DFT results

When the (110) facet of zinc-blende AlSb (15.2 Å thick film) is calculated with r2SCAN meta-GGA, the EA is 4.32 eV. Experimentally, the (110) surface of AlSb (F-43m) has an electron affinity of 3.65 eV (single crystal, (110) face, photoelectric threshold minus gap). We ran PET-MAD-S 1.6 (machine-learned potential) on the (110) surface of VB in Fm-3m (7.6 Å film) and found that its surface formation energy is 3.98 J/m^2. When the (110) facet of B2 RuSi (8.2 Å thick film) is calculated with optB88-vdW (remark: doubtful: it includes the strain energy of another functional's geometry), the surface formation energy is 1.64 J/m^2. We ran DFT (PBE) on MnFeB2 in Pmc2_1 and found that its magnetic moment per atom is 0.82 μB per atom. Measurements on MnFeB2 (alloy, Pnma) find a saturation moment per atom of 0.6816 μB (magnetometry). We ran DFT-LDA on the (010) facet of In3AlAs4 in Cm (6.3 Å thick film) and found that its theoretical electronic band gap is 0.30 eV. We ran DFT (PBEsol) on the (10-10) facet of dhcp K (8.2 Å thick film) and found that its WF is 2.42 eV. In the lab, K (Im-3m) shows a work function of 2.3 eV. When Al incorporated on the Cd sublattice (Al_{Cd}) in chalcopyrite CdSnAs2 in I-42d (x_Al = 25%) is calculated with r2SCAN+rVV10, the theoretical HOMO-LUMO energy gap ΔEHL is 0.000 eV. We ran DFT (PBEsol) on CrBr2 in C2/m (remark: not the ground state; doubtful: the gap is so narrow that the bands may be crossed or inverted) and found that its theoretical electronic band gap is 0.09 eV. We ran PBE+D3 on a sheet of InGaSSe in R3m (1L) (remark: doubtful) and found that its E_vac − E_VBM is 5.91 eV. When the (001) facet of MgC2 in I4/mmm (11.3 Å thick film) is calculated with DFT (PBEsol) (remark: doubtful: it includes the strain energy of another functional's geometry), the surface formation energy is 1.21 J/m^2. We ran DFT (PBE) on Na3LiBrCl3 in R3m and found that its me* is 0.47 m_e. We ran vdW-DF-cx on the (11-20) facet of LiCl in P6_3mc (9.8 Å thick film) and found that its surface formation energy is 0.36 J/m^2.